Benchmark for Os2Si3 (Pbcn)

Band gap. Calculations give 0.80 eV with BLYP, 0.83 eV with rVV10, 0.83 eV with OFR2, 1.49 eV with HSE06+D3, 0.83 eV with AM05, 0.81 eV with LDA, 0.83 eV with PBEsol, 0.86 eV with r2SCAN-L, 0.95 eV with r2SCAN, 0.95 eV with r2SCAN+rVV10, 1.43 eV with HSE06, 0.86 eV with r2SCAN+rVV10, corrected for spin-orbit coupling, 0.84 eV with PBE and 2.13 eV with PBE0. In the lab it is 2.3 eV (orthorhombic).

Density. Calculations give 11.01 g/cm³ with r2SCAN and 11.06 g/cm³ with PBEsol. Experiment gives 11.15 g/cm³ (orthorhombic, X-ray density).

Volume. Calculations give 13.89 Å³/atom with r2SCANh, 14.25 Å³/atom with PBE, 14.2 Å³/atom with r2SCAN-L, 14.09 Å³/atom with PET-OMATPES (a learned potential that was trained on r2SCAN), at its own relaxed structure and not DFT's, 15.29 Å³/atom with vdW-DF2, 14.18 Å³/atom with rev-vdW-DF2, 13.84 Å³/atom with revTPSS, 14.4 Å³/atom with B3LYP, 13.81 Å³/atom with HSE06, 14.02 Å³/atom with r2SCAN, 13.84 Å³/atom with PBE0, 13.7 Å³/atom with LDA, 14.4 Å³/atom with optB88-vdW and 13.92 Å³/atom with PBEsol. In the lab it is 13.74 Å³/atom (diffraction).

Formation energy. Calculations give -0.596 eV/atom with PBE0, -0.306 eV/atom with rVV10, -0.42 eV/atom with r2SCAN, corrected for spin-orbit coupling, -0.437 eV/atom with PBE, -0.417 eV/atom with r2SCAN+rVV10, corrected for spin-orbit coupling, -0.51 eV/atom with PBE+D3, -0.449 eV/atom with r2SCAN, -0.502 eV/atom with PBEsol, -0.425 eV/atom with PET-MAD (a learned potential that was trained on r2SCAN), at its own relaxed structure and not DFT's, -0.343 eV/atom with optB88-vdW, -0.45 eV/atom with SCAN, -0.413 eV/atom with RPBE, -0.448 eV/atom with PET-OMATPES (a learned potential that was trained on r2SCAN), at its own relaxed structure and not DFT's and -0.587 eV/atom with HSE06. In the lab it is -49.5 kcal/mol, or -0.429 eV/atom (formation enthalpy, 298 K).